- FeCoPtNi5 (space group P4/mmm): PBE a-axis length 3.602 Å, c 7.198 Å, ρ 10.73 g/cm³, nearest-neighbor distance averaged over all atoms 2.512 Å, smallest first-neighbour distance of nickel 2.500 Å, maximum distance from Ni to its first-shell neighbors 2.593 Å
- orthorhombic K2EuSb5 (space group No. 36): PBE+U a-axis length 8.754 Å, unit-cell parameter b 11.06 Å, c 12.03 Å
- monoclinic AlBN2 (space group No. 8), -1.6% biaxial strain in the (100) plane: PBEsol a-axis length 5.667 Å, unit-cell parameter b 2.670 Å, c 4.753 Å, ρ 3.097 g/cm³, nearest-neighbor distance averaged over all atoms 1.577 Å, smallest first-neighbour distance of boron 1.491 Å
- monoclinic MgHfTa2O8 (space group No. 5), +0.5% uniaxial strain along [001]: PBE a-axis length 6.807 Å, unit-cell parameter b 10.77 Å, c 4.967 Å, ρ 8.502 g/cm³, nearest-neighbor distance averaged over all atoms 1.952 Å, smallest first-neighbour distance of magnesium 2.100 Å
- TiS2 (space group P-3m1): PBE+D3(BJ) a-axis length 3.356 Å, c 5.512 Å, ρ 3.458 g/cm³, nearest-neighbor distance averaged over all atoms 2.408 Å, smallest first-neighbour distance of sulfur 2.408 Å, maximum distance from S to its first-shell neighbors 2.408 Å; vs measured: a = 3.405, c = 5.691 Å (C6), density 3.22 g/cm³ (hexagonal)
- trigonal TaW2CN2 (space group No. 156), at 2 GPa: r2SCAN a-axis length 3.077 Å, c 18.20 Å, ρ 13.10 g/cm³, nearest-neighbor distance averaged over all atoms 1.963 Å, Ta-site bond length averaged over the 4 nearest neighbours 2.059 Å
- trigonal GeY2Sb2Te7 (space group No. 156), -3% biaxial strain in the (0001) plane: rev-vdW-DF2 a-axis length 4.169 Å, c 24.55 Å, ρ 6.232 g/cm³, nearest-neighbor distance averaged over all atoms 2.981 Å, smallest first-neighbour distance of yttrium 2.980 Å, maximum distance from Y to its first-shell neighbors 3.124 Å
- tetragonal Ni2Cu2N (space group No. 123), -0.8% uniaxial strain along [110]: PBEsol a-axis length 3.764 Å, c 3.645 Å, ρ 8.311 g/cm³, nearest-neighbor distance averaged over all atoms 2.006 Å, smallest first-neighbour distance of nickel 1.823 Å, maximum distance from Ni to its first-shell neighbors 2.679 Å
- paraelectric LiTaO3, +1% uniaxial strain along [0001]: PBEsol a-axis length 5.169 Å, c 13.80 Å, ρ 7.361 g/cm³, nearest-neighbor distance averaged over all atoms 1.968 Å, smallest first-neighbour distance of tantalum 1.983 Å, maximum distance from Ta to its first-shell neighbors 1.983 Å; vs measured: unstrained LiTaO3 (R3c): density 7450 kg/m³ (single crystal, trigonal 3m); unstrained LiTaO3 (trigonal, R-3c): a = 5.22, c = 13.763 Å
- hexagonal Pr3Co11B4 (space group No. 191): PBE a-axis length 5.153 Å, c 9.717 Å; vs measured: a = 5.145 Å (Ce3Co11B4 type, 298 K)
- EuHg2P4 (space group Fddd): PBE+U a-axis length 6.454 Å, unit-cell parameter b 9.233 Å, c 22.28 Å
- tetragonal IrMn (space group No. 123), +1.2% biaxial strain in the (001) plane: PBEsol a-axis length 2.696 Å, c 3.539 Å, ρ 15.95 g/cm³, nearest-neighbor distance averaged over all atoms 2.601 Å, smallest first-neighbour distance of iridium 2.601 Å, maximum distance from Ir to its first-shell neighbors 2.696 Å; vs measured: unstrained IrMn (P4/mmm): a = 2.726, c = 3.643 Å (diffraction)